First-principles data

formula	space group	system	theory	remark	result	lab value
Cd2OTe	I-42d	+1.5% biaxial strain in the (001) plane	DFT-HSE06	-	calculated band gap 0.5 eV	-
IrLiS2	P-3m1	-	DFT-PBEsol	-	formation energy -0.8 eV per atom	-
RuYNaH6	F-43m	-1.6% biaxial strain in the (111) plane	DFT-PBEsol	-	volume 9 Å³ per atom	-
V2S3Se	Pm	-	r2SCAN+rVV10	-	formation energy -1.1 eV per atom	-
Zn5Se3STe	Cm	+1% biaxial strain in the (001) plane	DFT-r2SCAN	without LO-TO splitting	highest zone-center phonon frequency 302 cm⁻¹	-
BaSbAs	P21/m	-	mBEEF	-	formation energy -0.9 eV per atom	-
Cu2Ni	I4/mmm	-2.4% uniaxial strain along [110], other dimensions held	DFT-r2SCAN	-	density of states within about 0.2 eV of the Fermi level 0.575 states/eV per atom; mean Fermi velocity 5.132 10⁵ m/s; energy relative to the unstrained cell 4.623 meV/atom; uniaxial stress, positive in tension -5.831 GPa	-
CuNi2Hf3	P4/mmm	-	DFT-PBEsol	-	formation energy -0.3 eV per atom	-
vacancy-ordered double perovskite SnRb2Cl6	Fm-3m	-	DFT-r2SCAN	-	static dielectric constant 6	-
CaNaAsO4	I-4	-	DFT-r2SCAN	-	density 2.767 g/cm³; mean distance to the nearest neighbour 1.858 Å; lattice constant a 4.865 Å; lattice constant c 10.24 Å; mean distance from the Ca site to its 4 nearest neighbours 2.229 Å	-
BiAuOTe	Cmme	-	DFT-HSE06	-	lowest optical phonon at the zone centre (negative if imaginary) -29.81 cm⁻¹	-
AlAuTi	I4mm	-	r2SCAN-L	-	density of states within about 0.2 eV of the Fermi level 0.514 states/eV per atom; mean Fermi velocity 4.148 10⁵ m/s	-
fcc Cu	-	+1% uniaxial strain along [001]	r2SCAN+D3(BJ)-ATM	-	resistivity times mean free path, ρλ (in the basal plane) 6.534 10⁻¹⁶ Ω m²; resistivity times mean free path, ρλ (along c) 6.510 10⁻¹⁶ Ω m²; energy relative to the unstrained cell 0.220 meV/atom; uniaxial stress, positive in tension 0.715 GPa	-
WCaBa2O6	C2/m	+1% uniaxial strain along [001]	DFT-r2SCAN	-	calculated band gap 3.3 eV	unstrained WCaBa2O6 (I4/m): band gap = 3.6 eV (powder, diffuse reflectance)
MgHgSe2	P-4m2	+3.6% biaxial strain in the (001) plane	RS-DDH	-	calculated band gap 1.3 eV	-
MoMnTi	Imma	-	PET-OMat-S (machine-learned potential)	-	bulk modulus 189 GPa	-